DFT results

| Formula | Symmetry | Case | Functional | Remark | Result | expt. |
|---|---|---|---|---|---|---|
| ErNi₂Si₂ | P4/nmm, no. 129 | - | DFT (r2SCAN) | - | E_form -0.9 eV/atom | - |
| marcasite-type RuAs₂(101) surface | - | - | DFT (r2SCAN) | - | Ea(H₂(g) dissociative adsorption, r2SCAN) 0.59 eV; DFT-r2SCAN reaction barrier for H₂ dissociation from the adsorbed molecular precursor 1.20 eV; r2SCAN TS energy for H₂ dissociation relative to the gas-phase molecule and clean surface 0.59 eV; molecular H₂ adsorption energy (DFT, r2SCAN) -0.61 eV; r²SCAN co-adsorption energy of adjacent H₂ fragments -0.62 eV | - |
| Ni₃Cu₂Be₅Ga₂ | I4mm, no. 107 | - | DFT (r2SCAN) | - | E_form -0.3 eV/atom | - |
| BaB₂O₄ | I422, no. 97 | - | DFT (r2SCAN) | - | calculated direct band gap 5.95 eV | - |
| alpha-LiAlO2 | R-3m | interstitial H | DFT (r2SCAN) | - | Eb of one added H atom -3.62 eV; relaxation volume Ω_rel of an interstitial hydrogen atom 7.2 Å³; ΔM_tot of the cell on adding one H atom 1 μB | - |
| InAlO₃ | Pnma, no. 62 | - | DFT (r2SCAN) | - | calculated density 6.44 g/cc; energy above the convex hull of competing phases 46 meV per atom; cohesive energy (E_coh) 5.44 eV/atom | - |
| Ca₂Sb | I4/mmm, no. 139 | - | DFT (PBE) | - | magnetization M 0.0 μB/atom | - |
| LiCa(210) surface | Pm3̄m, no. 221 | - | r²SCAN+rVV10 | - | work function φ 2.9 eV | - |
| CaTbAl₄ | P3̄m1, no. 164 | H in an interstitial position | BEEF-vdW | 4f moments left out | Eb of one added H atom -0.20 eV; relaxation volume Ω_rel of an interstitial hydrogen atom 3.5 Å³; ΔM_tot of the cell on adding one H atom 0.00 μB | - |
| Sm₂Al₂O₅(OH) | Cm, no. 8 | NSP calculation | DFT (r2SCAN) | 4f levels left out | calculated bandgap energy 0.0 eV | - |
| AcCl3 | P63/m | - | DFT (r2SCAN) | - | atomic volume 29 Å3/atom | volume = 28.74 Å³/atom (diffraction) |
| NiPtSi | Pnma, no. 62 | - | DFT (r2SCAN) | - | calculated bandgap energy 0.0 eV | NiPtSi (P-62m): band gap = 0 eV (metallic, no gap) |
| Rb₃Pb₂F₁₁ | I4/mmm, no. 139 | - | DFT (r2SCAN) | - | atomic volume 20 Å3/atom | - |
| Na₂Cd₃Cl₈ | R3̄m, no. 166 | - | r²SCAN+rVV10 | - | atomic volume 25 Å3/atom | - |
| Ba₃MgSe₂S₃(213̄0) surface | P6₃/mcm, no. 193 | - | r²SCAN+rVV10 | - | work function φ 2.8 eV | - |
| Cu₄TeI₂ | R3m, no. 160 | NSP calculation | HSE06+D3 | - | atomic volume 22 Å3/atom | - |
| CeNiGa₂ | Cmmm, no. 65 | - | BEEF-vdW | - | calculated density 7.18 g/cc; electronic DOS g(EF) 1.67 per eV per atom | - |
| CsCaAl₆Si₂(001) surface | P4/mmm, no. 123 | another termination | DFT (PBE) | - | surface energy σ 0.5 J m⁻² | - |
| ZnGaPS | R3m | - | r²SCAN+rVV10 | - | atomic volume 20 Å3/atom | - |
| beryllium-doped GaP with a dopant concentration of 10^18.1 cm⁻³, annealed at 350 °C after growth at 900 °C, an anion share of 0.8 and a hydrogen partial pressure of 10^−3.5 bar | - | - | VASP (PBEsol) | - | log₁₀ of the valence-band hole concentration in cm⁻³ 18.00; log10 of the compensating charge concentration in cm⁻³ 14.74; dopant supersaturation -0.752 eV | - |
| NC–Si–CH₂–Si–CCH surface dimer | - | - | DFT (PBE) | - | sum of the strain and steric energies 0.96 eV per dimer | - |
| beta-GaS | - | - | optB86b-vdW | - | E_form -0.7 eV/atom | formation enthalpy = -196 kJ/mol |
| Sr2RhIr3 | R-3m | - | DFT (r2SCAN) | - | magnetization M 0.0 μB/atom | - |
| SiC: 4H-SiC with 1 B, 2 C and 1 O added, and 1 Si removed, in charge state −1, structure 59d8f7 | - | - | Our DFT code (PBEsol) | - | relative energy (starting structure = 0) 0.85 eV | - |